WC gives a (0001) film of Y2O3 (about 10 Å thick) an E_vac − E_VBM of 3.56 eV.
HSE06@PBE gives the (100) surface of InGaS2 (space group Pmn21) (7.5 Å film) an E_vac − E_VBM of 6.43 eV.
PBEsol gives the body-centered tetragonal OZn (100) surface (11.1 Å thick layer) an E_vac − E_VBM of 5.72 eV. Experiment gives OZn (P63mc) an ionisation energy of 7.3 eV (n-type, photoelectric emission).
rVV10 gives the (110) surface of SnS2 (space group I-42d) (10.9 Å film) an E_vac − E_VBM of 6.64 eV. Experimentally, SnS2 (P-3m1) has an ionisation energy of 6.54 eV.
rev-vdW-DF2 gives a (0001) surface slab of MgO3Ti (~9 Å thick) an E_vac − E_VBM of 4.59 eV.
optB88-vdW predicts that a freestanding sheet of SbScSeTe2 (space group Cm) (1-layer-thick film) (remark: doubtful) has an E_vac − E_VBM of 4.98 eV.
PBE predicts that the OSZn2 (110) surface (space group P4/mmm) (7.1 Å thick layer) has an E_vac − E_VBM of 5.12 eV.
HSE06@PBE predicts that a neutral Te vacancy (3-fold site) in a sheet of GeSb2Se2Te2 (28-atom cell) (remark: doubtful) has an E_vac − E_VBM of 4.87 eV.
PBE predicts that the (010) surface of Ag4GeCS6 (space group Cm) (5.9 Å film) has an E_vac − E_VBM of 5.43 eV.
r2SCAN+rVV10 gives a freestanding sheet of Br2GeLa2 (space group R-3m) (N = 3 layers) an E_vac − E_VBM of 4.90 eV.
PBEsol predicts that the β-BeO (001) surface (6.7 Å thick layer) has an E_vac − E_VBM of 6.93 eV.
HSE06@PBE gives the (10-10) surface of wurtzite CdTe (space group P63mc) (4.0 Å film) an E_vac − E_VBM of 5.82 eV. When CdTe (F-43m) is measured, the ionisation energy is 5.9 eV (sum of gap and electron affinity).
HSE06@PBE predicts that the GeN2Zn (010) surface (space group P21/c) (9.6 Å thick layer) has an E_vac − E_VBM of 6.82 eV.
LDA predicts that a freestanding sheet of 2H-S2W (space group P63/mmc) (1-layer-thick film) has an E_vac − E_VBM of 5.93 eV. In the lab, S2W (R3m) shows an ionisation energy of 5.74 eV (film, 1 layer).
LDA gives the BeSTeZn (010) surface (space group Cm) (3.9 Å thick layer) an E_vac − E_VBM of 6.02 eV.
HSE06 gives the PbSe2Sn (100) surface (space group P4/nmm) (6.5 Å thick layer) an E_vac − E_VBM of 4.73 eV.